Computed values

Within DFT-r2SCAN, ordered Ta0.5Nb0.5Mo (space group Pmmm, #47) (under biaxial strain of -1% in the (010) plane) is found to have a volume of 17 Å³ per atom.
Within BEEF-vdW, the Ti-W-Al compound TiW2Al5 (space group P4/mmm, #123) (+0.5% [110] uniaxial strain) is found to have a volume of 15 Å³ per atom.
the Pd-In-Sn compound Pd4In3Sn3 (space group P2/c, #13) was studied in DFT-PBEsol, where its volume equals 20 Å³ per atom.
Within MACE-MPA-0 (machine-learned potential), Hg2Cd6S7Se (space group P3m1, #156) is found to have a volume of 27 Å³ per atom.
the Er-Ti-Ga compound ErTi2Ga4 (space group I4/mmm, #139) (under biaxial strain of +1.5% in the (001) plane) was studied in DFT-PBEsol, where its volume equals 17 Å³ per atom. Measurements on unstrained ErTi2Ga4 (I4/mmm) find a volume of 17.57 Å³/atom (diffraction).
CsRb3Mg2Sn2 (space group Pm) was studied in DFT-PBEsol, where its volume equals 43 Å³ per atom.
C20H14N2 (space group P-1, #2) (3 GPa) was studied in r²SCAN+D3(BJ), where its volume equals 8 Å³ per atom. In the lab, C20H14N2 (P-1) at ambient pressure shows a volume of 9.28 Å³/atom (296 K, diffraction).
the Ti-V-Sn compound Ti2VSn (space group Cmcm, #63) was studied in DFT-r2SCAN, where its volume equals 17 Å³ per atom.
Within DFT-r2SCAN, the magnesium lead tin sulfide Mg2PbSnS4 (space group P2/m, #10) is found to have a volume of 22 Å³ per atom.
Within r²SCAN+D4, C20H10N2 (space group P-1, #2) (3 GPa) is found to have a volume of 9 Å³ per atom. Experiment gives C20H10N2 (P-1) at ambient pressure a volume of 10.24 Å³/atom (100 K, diffraction).
ordered HfS1.5Te0.5 (space group P3m1, #156) was studied in rVV10, where its volume equals 25 Å³ per atom.
the lead lanthanum bismuth oxide Pb2LaBiO6 (space group C2/m, #12) was studied in DFT-PBEsol, where its volume equals 16 Å³ per atom.
AgAlSiTe2Se2 (space group C2, #5) (C2 ordered phase, 33% dissimilar pairs) was studied in DFT-r2SCAN, where its volume equals 29 Å³ per atom.
Within rVV10, C10H4Cl2N4Se4 (space group P21/c, #14) is found to have a volume of 14 Å³ per atom.
Within DFT (LDA), the gold bismuth telluride AuBiTe (space group C2/c, #15) (remark: doubtful: it relaxed to a cell whose proportions differ from the given one's by over 8%) is found to have a volume of 27 Å³ per atom.
Within DFT-PBEsol, the Fe-Co-Pd compound Fe5Co4Pd (space group P4/mmm, #123) is found to have a volume of 11 Å³ per atom.